{"formula": "Fe1 Mn1 Ni6", "sg": "P4/mmm, No. 123", "xc": "PBEsol", "density of electronic states g(E) within roughly 0.2 eV on either side of the Fermi level [states/eV per atom]": 0.739, "spin polarization ratio near the Fermi energy [%]": -37.78, "highest spin moment of any atom [μB]": 3.277}
{"formula": "M'-type gadolinium orthotantalate", "xc": "HSE03", "net spin moment [μ_B/atom]": 1.17, "measured": "GdTaO4 (C2/c): saturation moment per atom 1.147 μB (powder, saturating magnetisation at 2 K and 9 T)"}
{"formula": "Nb1 Sb1 Se4", "sg": "Cmmm, No. 65", "xc": "SevenNet-0 (machine-learned potential)", "E_form [eV atom⁻¹]": -0.37}
{"formula": "Cr4 S3 Se3", "sg": "R3, No. 146", "case": "uniaxially strained by +0.8% along [0001]", "xc": "r2SCAN", "unit-cell edge length a [angstrom]": 6.101, "unit-cell edge length c [angstrom]": 17.38, "ρ [g/cc]": 4.812, "avg. NN distance rNN [angstrom]": 2.439, "smallest first-neighbour distance of selenium [angstrom]": 2.494, "longest Se bond length in the first coordination shell [angstrom]": 2.541}
{"formula": "AgAlS2", "sg": "P3m1", "case": "-1% uniaxial strain along [1-100]", "xc": "PBEsol", "static k value": 20.0}
{"formula": "fluorite-type PtSn₂", "xc": "PBEsol", "density of electronic states g(E) within roughly 0.2 eV on either side of the Fermi level [states/eV per atom]": 0.337, "mean magnitude of the group velocity on the Fermi surface [10⁵ m/s]": 9.037, "GH [GPa]": 27.14, "VRH-averaged elastic modulus E [GPa]": 75.11, "elastic stiffness constant C11 [GPa]": 151.9, "elastic stiffness constant C12 [GPa]": 85.68}
{"formula": "K1 La1 O6 Sn2", "sg": "P4/mmm, No. 123", "xc": "PBE", "GH [GPa]": 82.31, "VRH-averaged elastic modulus E [GPa]": 206.8, "elastic stiffness constant C11 [GPa]": 262.3, "elastic stiffness constant C12 [GPa]": 70.99, "elastic stiffness constant C13 [GPa]": 83.40}
{"formula": "Ge1 N4 Si1 Zn2", "sg": "Pc, No. 7", "case": "under biaxial strain of +0.75% in the (001) plane", "xc": "HSE06@PBE", "calculated band-gap energy [eV]": 4.07}